Calculated properties

When sodium strontium nitride (NaSr2N) (space group P-3m1, No. 164) is calculated with PBEsol, the enthalpy of formation is -0.47 eV atom⁻¹. We ran r2SCAN with spin-orbit coupling on the Li-Y-Bi compound Li3YBi2 (space group Pmn21, No. 31) and found that its spin splitting at the bottom of the conduction band with the r2SCAN meta-GGA is 10 meV, its fraction of the valence-band-edge spin texture along a single axis (r2SCAN) is 97 %, its r²SCAN spin-splitting energy ΔE at the VBM is 5 meV, its Δ_SO (r2SCAN+SOC) is 1.179 eV and its valence-band-edge Rashba constant calculated with r²SCAN is 0.17 eV Å. We ran r2SCAN on Ni3Ga3Ge4 (space group Im-3m) and found that its enthalpy of formation is -0.13 eV atom⁻¹. When GaSi3P (space group Cc, No. 9) is calculated with r2SCAN, the magnetization M is 0.00 μB/atom. We ran r2SCAN+rVV10 on gallium molybdenum oxide (GaMoO4) (space group C2/m, No. 12) and found that its average volume per atom is 10.3 Å³/atom. In the lab, K2Se3 (Cmc21) shows a volume of 30.89 Å³/atom (diffraction). When potassium triselenide (K2Se3) (space group Cmc21, No. 36) is calculated with r2SCAN, the average volume per atom is 31.0 Å³/atom. We ran the Wannier-Mott model (on r2SCAN's masses and permittivity) on thorium tin telluride (ThSnTe4) (space group Cmc21, No. 36) and found that its exciton radius in the hydrogenic Wannier-Mott model is 24.3 Å and its excitonic binding energy E_B from the Mott–Wannier model is 0.029 eV. We ran r2SCAN, averaged at 300 K on calcium metaantimonate (CaSb2O6) (space group P321, No. 150) and found that its average hole effective mass is 12.82 m0.